DFT results

When P-AuBr is calculated with HSE, the calculated band gap is 2.2 eV. When HfZrSi2O8 (I-4m2) (external pressure of 12 GPa) is calculated with GGA-PBEsol, the cell parameter a is 6.480 angstrom, the c-axis length is 5.902 angstrom, the crystal density is 6.082 g/cm³, the mean distance to the closest neighbouring atom is 1.688 angstrom, the shortest O nearest-neighbour distance is 1.611 angstrom and the longest O–X distance (X = first-shell neighbor) is 1.611 angstrom. We ran PET-OMat-S (machine-learned potential) on Al4Ga3N5As2 (R3m) and found that its elastic stiffness c44 is 21.94 GPa, its νH is 0.222, its longitudinal wave velocity of the polycrystalline aggregate is 5.081 km s⁻¹, its polycrystalline shear wave velocity is 3.038 km s⁻¹ and its ΘD (elastic) is 414.7 K. We ran GGA-PBE on the vanadium tantalum oxide VTaO4 (Cmmm) ((100) biaxial strain, ε = -1%) and found that its electronic density of states near the Fermi level (within about 0.2 eV) is 0.491 states/eV per atom, its spin polarization P close to the Fermi level is 90.74 %, its maximum local spin moment is 1.723 Bohr magnetons, its ΔE vs. the undeformed cell is 3.608 meV/atom and its mean in-plane normal stress in the tension-positive convention is -5.013 GPa. When cubic GdNiSb is calculated with PBE+U, the maximum local spin moment is 7.032 Bohr magnetons. We ran r2SCAN+D3(BJ) on the chromium iodide CrI2 (P2_1) ((010) biaxial strain, ε = +4.5%) and found that its volume is 35 Å³ per atom. In experiments on unstrained CrI2 (Cmc21), the volume is 33.43 Å³/atom (diffraction). We ran LDA on a 2D sheet of nickel selenide NiSe (isotropic in-plane strain of +1%) and found that its E_vac − EF is 4.8 eV. When Zn2SnGeO6 (R3) ([0001] axis strained by +3%, remaining dimensions unchanged) is calculated with GGA-PBEsol, the effective mass of electrons is 0.18 m0. We ran LDA on Ga4Br7 (R-3m) and found that its effective mass of electrons is 0.51 m0. We ran PET-OMat-S (machine-learned potential) on β-PtO2 (Pnnm) ((001) biaxial strain, ε = +1.2%) and found that its ΔE vs. the undeformed cell is 3.190 meV/atom and its mean in-plane normal stress in the tension-positive convention is 3.768 GPa. When ordered Cd0.5Hg0.5Se (P3m1) (uniaxial [1-100] strain of +1.2%) is calculated with Stillinger-Weber (force field), the ΔE vs. the undeformed cell is 0.830 meV/atom and the uniaxial stress (tension positive) is 0.796 GPa. We ran GGA-PBE on AuAlNCl (R3m) and found that its electronic density of states near the Fermi level (within about 0.2 eV) is 0.527 states/eV per atom and its average electron speed at the Fermi level is 2.069 10⁵ m/s. We ran PET-MAD-S 1.6 (machine-learned potential) on the lanthanum palladium copper antimonide La2PdCuSb4 (P-4m2) ((001) biaxial strain, ε = -1.5%) and found that its ΔE vs. the undeformed cell is 3.392 meV/atom and its mean in-plane normal stress in the tension-positive convention is -1.429 GPa. When AgHf2Sb3 (P-4m2) is calculated with PET-OMat-S (machine-learned potential), the Hill-averaged shear modulus GH is 35.82 GPa, the isotropic Young's modulus in the Voigt–Reuss–Hill (VRH) scheme is 94.43 GPa, the elastic stiffness c11 is 116.6 GPa, the elastic stiffness c12 is 79.70 GPa, the elastic stiffness c13 is 61.34 GPa and the elastic stiffness c33 is 140.8 GPa. We ran GGA-PBEsol on SrCa6Sn intermetallic (P4/mmm) and found that its volume is 36 Å³ per atom. We ran LAK on the yttrium scandium aluminum nitride Y2Sc4AlN7 (R3m) and found that its mh* (harmonic average over directions) is 0.436 m0. When beta-Si3N4 (P63/m) (-2% uniaxial strain along [1-100]) is calculated with GFN1-xTB (tight binding) (remark: without LO-TO splitting), the highest-frequency Γ mode without LO–TO splitting is 861 cm^-1. In experiments on unstrained Si3N4 (beta, P63/m), the highest zone-centre phonon is 1045 cm⁻¹ (ceramic, 300 K, micro-Raman). When ordered Ge1.5Si1.5N4 (C2) is calculated with GLLB-SC (remark: doubtful), the mh* (harmonic average over directions) is 1.679 m0. We ran GGA-PBEsol on a 2D sheet of platinum selenide PtSe2 and found that its minimum optical phonon frequency ω_min at the Γ point (imaginary modes negative) is 177.8 cm^-1. We ran r²SCAN on MoSiC2 (P3m1) (+3% biaxial (10-10) strain at constant perpendicular cell length) and found that its average electron speed at the Fermi level is 3.506 10⁵ m/s, its ΔE vs. the undeformed cell is 33.34 meV/atom and its mean in-plane normal stress in the tension-positive convention is 14.30 GPa. When the lutetium indium gallium oxide LuInGa2O6 (Cm) is calculated with GGA-PBEsol, the volume is 12 Å³ per atom. We ran MACE-MPA-0 (machine-learned potential) on MnMg2In intermetallic (Fm-3m) and found that its volume is 20 Å³ per atom. We ran r²SCAN on Y2Ge2O5 (P-3m1) and found that its calculated band gap is 0.8 eV. When the cesium vanadium oxide Cs2V5O13 (I4mm) is calculated with PBE+U, the calculated gap between occupied and unoccupied bands at the sampled k-points (may overestimate the band gap, reported as 0 below 0.1 eV) is 1.62 eV.